Simulation summary

[DFT (PBEsol)] ordered In0.5Ga0.5P0.5Sb0.5 (#25), -1% biaxial strain in the (001) plane (remark: without LO-TO splitting): highest optical phonon frequency at Γ = 305 cm^-1
[WC] NbSnC2 (P-4m2): total density of states (TDOS) at EF = 0.525 states/eV per atom, ⟨vF⟩ = 4.214 10⁵ m/s
[SCAN] C3HfVW (#164): density of states within about 0.4 eV of the Fermi energy = 0.407 states/eV per atom
[DFT (PBEsol)] ordered TiNiGe0.5Si0.5 (#11) (remark: doubtful: the average over energy may be far from the value at the Fermi level itself, and can even change the other way): density of states within about 0.4 eV of the Fermi energy = 0.539 states/eV per atom
[DFT (PBEsol)] ordered Ta0.5Nb0.5As0.5P0.5 (#44), +3% uniaxial strain along [100]: energy relative to the unstrained structure = 10.53 meV atom⁻¹, uniaxial stress σ (positive in tension) = 6.940 GPa
[PET-OMat-S (machine-learned potential)] Na3Se4YZn (#215) (remark: without LO-TO splitting): highest optical phonon frequency at Γ = 251 cm^-1
[DFT (PBE)] CsAu3PCl (P3m1): lattice parameter a = 6.058 Å, unit-cell parameter c = 6.201 Å, ρ_calc = 6.659 g cm⁻³, mean nearest-neighbour distance = 2.592 Å
[DFT (r2SCAN)] CsCl-type CsI (Pm-3m): atomic volume = 49.1 Å³/atom; vs observed: volume 47.62 Å³/atom (diffraction)
[PET-OMat-S (machine-learned potential)] PbTiN2 (R-3m) (remark: without LO-TO splitting): highest optical phonon frequency at Γ = 506 cm^-1
[DFT (PBE)] FeHgNd4 (#216): atomic volume = 27.5 Å³/atom
[rev-vdW-DF2] InAu2Sb3 (P3m1): density of states within about 0.4 eV of the Fermi energy = 0.415 states/eV per atom
[DFT (PBE)] CoGePt3Si3 (#6), +1.5% uniaxial strain along [100], other dimensions held: theoretical band gap Eg = 0.00 eV
[MACE-MPA-0 (machine-learned potential)] Nb3NiSi4 (#6): bulk modulus B = 196 GPa
[DFT (PBE)] S2ScTl (#194), +1.2% biaxial strain in the (10-10) plane: total (electronic + ionic) dielectric constant = 35.3
[DFT (PBE)] CdInNiZr2 (#65): atomic volume = 19.9 Å³/atom
[DFT (PBE)] LuV2Zn9 (#141): largest local magnetic moment (spin contribution) = 1.680 Bohr magnetons
[DFT (PBE)] InPS4 (#82), +1% biaxial strain in the (001) plane: energy relative to the unstrained structure = 0.202 meV atom⁻¹, average in-plane stress (tensile positive) = 0.167 GPa
[rigid-ion Morse (force field)] MgZnSn2O6 (Cm) (remark: without LO-TO splitting): highest optical phonon frequency at Γ = 763 cm^-1
[PET-OMAD-S+D3(BJ) (machine-learned potential)] Mo2S3Se (P3m1) (remark: without LO-TO splitting): highest optical phonon frequency at Γ = 460 cm^-1
[GFN1-xTB (tight binding)] NbReS8W2 (#25) (remark: doubtful: it relaxed to a cell whose proportions differ from the given one's by over 8%): direction-averaged hole mass mh (harmonic mean) = 1.252 m_0, Voigt–Reuss–Hill shear modulus = 28.80 GPa, VRH Young's modulus = 74.25 GPa, Poisson's ratio (Voigt–Reuss–Hill average) = 0.289
[DFT (PBEsol)] 4H-SiC (P63mc), +2% biaxial strain in the (0001) plane: theoretical band gap Eg = 2.01 eV; vs observed: unstrained SiC (4H, P63mc): band gap 3.26 eV (below 5 K)
[MACE-MPA-0 (machine-learned potential)] HgZn2SSe2 (Imm2): heat of formation = -0.54 eV per atom
[HSE03] Cl2Co, sheet, +1.5% uniaxial strain along a shortest lattice vector: conduction band minimum below the vacuum level = 4.08 eV
[rev-vdW-DF2] CoH3Sb (#63): density of states within about 0.2 eV of the Fermi energy = 0.157 states/eV per atom